Simulation summary

V5B2Si T2 phase, ε_[001] = -2%, uniaxial / MACE-MPA-0 (machine-learned potential) / total energy per atom referenced to zero strain 4.836 meV atom⁻¹ / longitudinal stress in uniaxial tension (+) or compression (−) -6.861 GPa
ordered Ge0.5Sn0.5S0.5Se0.5 (R3m), biaxially strained by -1% in the (0001) plane / DFT-PBEsol / average volume per atom 22.5 A^3/atom
ordered In0.5Ga0.5Se (P3m1), (0001)-plane biaxial strain: +1.5%, cell clamped out of plane / PBEsol+D3(BJ) (remark: doubtful: the gap is so narrow that the bands may be inverted) / electron band mass 0.07 m0
ordered GeS0.5Se1.5 (C2), uniaxial strain ∥ [001]: +1.6%, transverse dimensions constant / PET-MAD-S 1.6 (machine-learned potential) (remark: without LO-TO splitting) / top zone-centre optical mode 354 cm-1
SiSSe, atomically thin sheet / HSEsol / computed bandgap 1.36 eV
LiCrPBr (P3m1), +1.5% biaxial strain in the (0001) plane / SevenNet-l3i5 (machine-learned potential) / total energy per atom referenced to zero strain 2.718 meV atom⁻¹ / average of the two in-plane principal stresses (tension taken as positive) 1.523 GPa
WTi2VSe8 (Cmm2) / r2SCAN+rVV10 / net magnetic moment μ 0.23 μ_B/atom
ordered Si0.5Ge0.5 (P2_1/m), (001)-plane biaxial strain: +2.4%, cell clamped out of plane / GFN1-xTB (tight binding) (remark: doubtful: the gap is so narrow that the bands may be inverted) / reciprocal of the direction-averaged inverse hole effective mass 0.165 m0
ordered NaTa0.5Nb0.5O3 (R-3), ε_[0001] = -2%, uniaxial / DFT-PBE / average volume per atom 12.1 A^3/atom
HfTiC (R3m) / DFT-PBE / bulk resistivity × MFP, basal plane 11.31 10⁻¹⁶ Ω m² / bulk resistivity × MFP, c direction 19.49 10⁻¹⁶ Ω m²
double perovskite ScBa2TaO6 (Fm-3m), P4/mmm order with 100% unlike pairs / hybrid DFT (HSE06) / computed bandgap 4.63 eV [experiment: ScBa2TaO6 (Fm-3m): band gap = 4.66 eV (powder, diffuse reflectance)]
AlBNP (P-6m2), external pressure of 2 GPa / PBEsol+D3(BJ) / average volume per atom 13.5 A^3/atom
NaMg4LaSb4 (P2/m) / PET-OMat-S+D3(BJ) (machine-learned potential) (remark: without LO-TO splitting) / top zone-centre optical mode 264 cm-1
CdHgZn6S8 (P3m1) / TPSS / reciprocal of the direction-averaged inverse hole effective mass 0.513 m0
ordered CsTlI1.5Cl1.5 (R3m), biaxially strained by +1% in the (0001) plane / GLLB-SC / computed bandgap 1.16 eV
Pt2Bi2Te5 (P-3m1) / rev-vdW-DF2 / ρ_calc 9.689 g/cc / average nearest-neighbor distance 2.877 Å / unit cell dimension a 4.072 Å / lattice parameter c 17.26 Å / average Pt-site bond length (3 nearest neighbors) 2.706 Å
Hf2N2O (C2/c) / DFT (r2SCAN) / average volume per atom 12.4 A^3/atom
La2Pt3Pd3 (P-4m2), biaxially strained by -2% in the (100) plane / DFT-PBEsol / total energy per atom referenced to zero strain 8.442 meV atom⁻¹ / average of the two in-plane principal stresses (tension taken as positive) -4.050 GPa
ordered LiTa0.5Nb0.5Se3 (P4/m) / DFT-PBEsol / DOS near EF (about ±0.2 eV) 0.261 states/eV per atom
ε-molybdic anhydride, uniaxial strain ∥ [010]: +1.6%, transverse dimensions constant / rVV10 / lowest ω_opt(Γ) (< 0 if imaginary) 92.35 cm-1
ordered Ge0.8Si0.2 (C2/m), biaxially strained by -0.8% in the (100) plane / DFT-PBE (remark: doubtful: the gap is so narrow that the bands may be inverted) / reciprocal of the direction-averaged inverse hole effective mass 0.050 m0
ordered WS1.75Se0.25 (Pm), ε_[010] = -1%, uniaxial / rev-vdW-DF2 (remark: doubtful) / electron band mass 0.56 m0
magnesium metasilicate ilmenite / MS2 / formation energy from the elements -2.90 eV per atom [experiment: formation enthalpy = -1509 kJ/mol (akimotoite, 298 K)]
MoSi (P2_13), biaxially strained by +2.4% in the (110) plane / r2SCAN+rVV10 / average volume per atom 14.7 A^3/atom
ZrNbN2 (I4_1/amd) / optB88-vdW / density of states at the Fermi level 0.432 states/eV per atom
rock-salt SrO (Fm-3m) / MS2 (remark: doubtful: it includes the strain energy of another functional's geometry) / formation energy from the elements -2.76 eV per atom [experiment: formation enthalpy = -592 kJ/mol (298 K, Kubaschewski thermochemical tables)]
NaAuRe2O8 (I-4) / SevenNet-l3i5 (machine-learned potential) / average volume per atom 14.9 A^3/atom
ordered W0.375Mo0.625N (P-6m2), ε_[0001] = -0.75%, uniaxial / DFT-PBEsol / average volume per atom 9.9 A^3/atom
SnCdO2 (P4mm) / PBE+D3(BJ) / electron band mass 0.37 m0
wurtzite magnesium monoxide, [1-100], [0001] shear strain component = +1.8% / r2SCAN+D4 (remark: without LO-TO splitting) / top zone-centre optical mode 543 cm-1 [experiment: unstrained MgO (rocksalt, Fm-3m): highest zone-centre phonon = 396 cm⁻¹ (single crystal, 300 K, infrared spectroscopic ellipsometry)]
BaMn2As2O10 (Fddd) / DFT (r2SCAN) / net magnetic moment μ 0.40 μ_B/atom
LiAlC (P6_3/mmc) / DFT-PBEsol (remark: doubtful) / electron band mass 0.29 m0